Computed values

When Ba4MgIn (P4/mmm) is calculated with LAK (remark: doubtful: it includes the strain energy of another functional's geometry), the formation energy from the elements is -0.2 eV atom⁻¹. We ran DFT-PBEsol on matlockite-type gadolinium oxide chloride and found that its formation energy from the elements is -2.5 eV atom⁻¹. Experiment gives it a formation enthalpy of -3.388 eV/atom (powder, average of published experimental values). We ran PET-OMat-S (machine-learned potential) on Ni4W (I4/m) and found that its formation energy from the elements is -0.1 eV atom⁻¹. We ran PBEsol+D3(BJ) on HgCsBrI2 (No. 11) (remark: doubtful: it includes the strain energy of another functional's geometry) and found that its formation energy from the elements is -1.2 eV atom⁻¹.